Simulation summary

DFT-r2SCAN gives cubic Mn2TiSb (space group Fm-3m) a V/N of 16.1 Å³/atom.
DFT-r2SCAN predicts that MnCu5Sn2 (space group P4/mmm) has a V/N of 14.5 Å³/atom.
DFT-r2SCAN gives monoclinic K2NiIO6 (space group C2/m) a V/N of 15.4 Å³/atom.
DFT-r2SCAN predicts that Y3Ni19B10 (space group C2/m) has a V/N of 10.1 Å³/atom.
r2SCAN+U gives CrNb3(PO4)6 (space group R3) a V/N of 14.0 Å³/atom.
r2SCAN+rVV10 predicts that KHg2RhBr8 (space group P-1) has a V/N of 29.3 Å³/atom.
r2SCAN+U gives triclinic Mg2MnTaO6 (space group P1) a V/N of 10.6 Å³/atom.
r2SCAN+rVV10 gives orthorhombic ClO2 (space group Pbca) a V/N of 15.1 Å³/atom.
DFT-r2SCAN predicts that orthorhombic CrFeP2 (space group Pmn2_1) has a V/N of 12.3 Å³/atom.
DFT-r2SCAN gives tetragonal LiBeAsO4 (space group I-4) a V/N of 10.6 Å³/atom.
r2SCAN+U gives monoclinic Na2VSiO4(CO3) (space group P2_1/m) a V/N of 12.8 Å³/atom.
DFT-r2SCAN predicts that monoclinic Hf2PtAu (space group P2_1/m) has a V/N of 19.3 Å³/atom.
r2SCAN+rVV10 gives trigonal (CH3NH3)2KRuBr6 (space group P-3m1) a V/N of 14.7 Å³/atom.
DFT-r2SCAN gives Ca2CuRuO6 (space group P21/c) a V/N of 11.1 Å³/atom.
DFT-r2SCAN gives orthorhombic CaNiUS3 (space group Cmcm) a V/N of 20.3 Å³/atom.
r2SCAN+U+rVV10 gives monoclinic C2H7Cl2MnNO2 (space group C2/c) a V/N of 11.1 Å³/atom. Experiment gives C2H7Cl2MnNO2 (C2/c) a volume of 11.58 Å³/atom (293 K, diffraction).
DFT-r2SCAN gives Fe3IrSi4 (space group R3) a V/N of 11.7 Å³/atom.
DFT-r2SCAN gives tetragonal Zr4FeIr (space group I422) a V/N of 19.8 Å³/atom.
r2SCAN+rVV10 gives In2GaBi (space group P4/mmm) a V/N of 25.3 Å³/atom.
r2SCAN+rVV10 predicts that monoclinic PbInSnBr5 (space group C2/c) has a V/N of 36.9 Å³/atom.
r2SCAN+rVV10 gives AgAuSn2Se4 (space group Fmm2) a V/N of 27.0 Å³/atom.
DFT-r2SCAN predicts that Pd5Bi (space group Cmmm) has a V/N of 16.4 Å³/atom.
r2SCAN+rVV10 predicts that triclinic Ba20As11 (space group P-1) has a V/N of 41.9 Å³/atom.
DFT-r2SCAN predicts that tetragonal Ti2Mn2CoRhSi2 (space group P-4m2) has a V/N of 12.0 Å³/atom.